First-principles data

optB88-vdW run on Cu3Au-type SnNi3, +1% biaxial strain in the (001) plane (remark: doubtful: the average over energy may be far from the value at the Fermi level itself, and can even change the other way) finished: density of states within about 0.2 eV of the Fermi level = 0.731 states/eV per atom
MS0 run on iridium trioxide (IrO3) (R-3c) finished: density of states within about 0.2 eV of the Fermi level = 0.434 states/eV per atom
r2SCAN run on L12 Cu3Pd (Pm-3m), +2% uniaxial strain along [001] finished: density of states within about 0.2 eV of the Fermi level = 0.359 states/eV per atom, mean Fermi velocity = 7.336 10⁵ m/s, energy relative to the unstrained cell = 1.524 meV/atom, uniaxial stress, positive in tension = 2.126 GPa
LDA run on Cu3CS4 (I-42m), +1% uniaxial strain along [001], other dimensions held (remark: doubtful: the average over energy may be far from the value at the Fermi level itself, and can even change the other way) finished: density of states within about 0.2 eV of the Fermi level = 0.636 states/eV per atom
PBEsol run on Rh4SrP3 (P4/mmm), +3.6% shear strain between [110] and [001] finished: density of states within about 0.2 eV of the Fermi level = 0.350 states/eV per atom, energy relative to the unstrained cell = 3.279 meV/atom, shear stress = 1.821 GPa
HSE06 run on PtRh2In6 (P-3m1) finished: density of states within about 0.2 eV of the Fermi level = 0.394 states/eV per atom
PBEsol run on PdMnFe2 (Fm-3m) (remark: doubtful) finished: density of states within about 0.2 eV of the Fermi level = 1.445 states/eV per atom, spin polarisation near the Fermi level = -5.00 %
r2SCAN run on CuCo7 (Fm-3m), on the lattice of Pd7Cu finished: density of states within about 0.2 eV of the Fermi level = 0.914 states/eV per atom, spin polarisation near the Fermi level = -66.08 %, largest spin moment on one atom = 2.160 μB
PBEsol run on Zr4Cu3 (I4/mmm) finished: density of states within about 0.2 eV of the Fermi level = 0.630 states/eV per atom
LDA run on CuFe2Nb3 (P4/mmm), on the lattice of Hf3Fe2Cu finished: density of states within about 0.2 eV of the Fermi level = 1.150 states/eV per atom, spin polarisation near the Fermi level = 33.53 %, largest spin moment on one atom = 1.060 μB
PBEsol run on B2 TiCu finished: density of states within about 0.2 eV of the Fermi level = 0.897 states/eV per atom, mean Fermi velocity = 2.848 10⁵ m/s, spin polarisation near the Fermi level = 0.69 %, shear modulus (Hill average) = 42.82 GPa, Young's modulus (Hill average) = 116.7 GPa, elastic constant C11 = 168.9 GPa [expt.: TiCu (amorphous): Young's modulus 98.6 GPa]
r2SCAN run on RhNi5MnTa (Pmmm), +1.6% uniaxial strain along [010] finished: density of states within about 0.2 eV of the Fermi level = 0.660 states/eV per atom, spin polarisation near the Fermi level = -36.73 %, largest spin moment on one atom = 3.831 μB, energy relative to the unstrained cell = 2.531 meV/atom, uniaxial stress, positive in tension = 3.963 GPa
PBEsol+SOC run on Sn3FeSr (I4mm) finished: density of states within about 0.2 eV of the Fermi level = 0.713 states/eV per atom, largest spin moment on one atom = 1.677 μB, largest orbital moment on one atom, in size = 0.064 μB
SCAN+rVV10 run on Fe2CoNi (P4/mmm), on the lattice of Fe2NiPt finished: density of states within about 0.2 eV of the Fermi level = 0.940 states/eV per atom, mean Fermi velocity = 3.660 10⁵ m/s, spin polarisation near the Fermi level = -71.52 %, largest spin moment on one atom = 2.952 μB
TM run on YPdTl (P-62m) finished: density of states within about 0.2 eV of the Fermi level = 0.690 states/eV per atom
HSE06 run on Hf5P4 (I4/m) finished: density of states within about 0.2 eV of the Fermi level = 0.414 states/eV per atom
BLYP run on Ta2Nb4FeIr (Pm) finished: density of states within about 0.2 eV of the Fermi level = 0.693 states/eV per atom
r2SCAN run on ReVZr2Ge2 (P-4m2) finished: density of states within about 0.2 eV of the Fermi level = 0.718 states/eV per atom, elastic constant C11 = 187.5 GPa, elastic constant C12 = 214.6 GPa, elastic constant C13 = 110.4 GPa, elastic constant C33 = 331.4 GPa, elastic constant C44 = 54.96 GPa
MGGAC run on GaIn4Sb5 (R-3m) finished: density of states within about 0.2 eV of the Fermi level = 0.560 states/eV per atom
r2SCAN run on Ni5Ir (P-62m), +1.5% biaxial strain in the (0001) plane, other dimensions held finished: density of states within about 0.2 eV of the Fermi level = 1.274 states/eV per atom, spin polarisation near the Fermi level = -75.58 %, largest spin moment on one atom = 0.892 μB, orbital moment of the most magnetic element = 0.124 μB, energy relative to the unstrained cell = 9.026 meV/atom, mean in-plane stress, positive in tension = 7.751 GPa
PBEsol run on FeCo2Al (P4/mmm), on the lattice of FeCo2Sn finished: density of states within about 0.2 eV of the Fermi level = 0.444 states/eV per atom, mean Fermi velocity = 3.354 10⁵ m/s, spin polarisation near the Fermi level = -2.14 %, largest spin moment on one atom = 2.834 μB, magnetocrystalline anisotropy (positive for an easy axis) = -0.036 meV/atom, magnetocrystalline anisotropy per volume (positive for an easy axis) = -0.447 MJ/m³ [expt.: CoFe0.5Al0.5 (Pm-3m): ordered moment 2.68 μB (film, 10 nm, for Fe, 300 K, XMCD sum rules)]
r²SCAN+SOC run on NbO2 (Fm-3m) finished: density of states within about 0.2 eV of the Fermi level = 1.188 states/eV per atom, mean Fermi velocity = 1.769 10⁵ m/s, energy relative to the I41/a structure = 251.6 meV/atom
r2SCAN run on In2Pd3 (P-3m1) finished: density of states within about 0.2 eV of the Fermi level = 0.432 states/eV per atom, elastic constant C11 = 135.1 GPa, elastic constant C12 = 136.0 GPa, elastic constant C13 = 73.94 GPa, elastic constant C33 = 205.4 GPa, elastic constant C44 = 22.87 GPa
PBEsol run on La3MgO (Pm-3m), at 2 GPa finished: density of states within about 0.2 eV of the Fermi level = 0.748 states/eV per atom
PBEsol run on In2Co (Cmc21), at 7.5 GPa finished: density of states within about 0.2 eV of the Fermi level = 0.590 states/eV per atom, enthalpy relative to the Fddd structure = 151.7 meV/atom
revTPSS run on Pt2GeSi (Pmc21) finished: density of states within about 0.2 eV of the Fermi level = 0.245 states/eV per atom
HSE06 run on CrVNb2 (P4/mmm) finished: density of states within about 0.2 eV of the Fermi level = 0.990 states/eV per atom, mean Fermi velocity = 4.923 10⁵ m/s, shear modulus (Hill average) = 20.87 GPa, Young's modulus (Hill average) = 60.51 GPa, elastic constant C11 = 324.5 GPa, elastic constant C12 = 163.1 GPa
BEEF-vdW run on titanium sesquisulfide (Ti2S3) (R-3), -1.5% uniaxial strain along [11-20] finished: density of states within about 0.2 eV of the Fermi level = 0.640 states/eV per atom
PBEsol run on AlAu4Ag4 (Cm), -1% biaxial strain in the (001) plane finished: density of states within about 0.2 eV of the Fermi level = 0.299 states/eV per atom, energy relative to the unstrained cell = 1.038 meV/atom, mean in-plane stress, positive in tension = -0.971 GPa
r2SCAN run on Pd8W (I4/mmm) finished: density of states within about 0.2 eV of the Fermi level = 0.701 states/eV per atom
PBEsol run on PdTiGe (P-62m), +2% uniaxial strain along [1-100], other dimensions held finished: density of states within about 0.2 eV of the Fermi level = 0.523 states/eV per atom, energy relative to the unstrained cell = 4.650 meV/atom, uniaxial stress, positive in tension = 4.794 GPa
r2SCAN run on Sc2IrCoGa4 (Amm2), +2% biaxial strain in the (001) plane (remark: doubtful: the average over energy may be far from the value at the Fermi level itself, and can even change the other way) finished: density of states within about 0.2 eV of the Fermi level = 0.609 states/eV per atom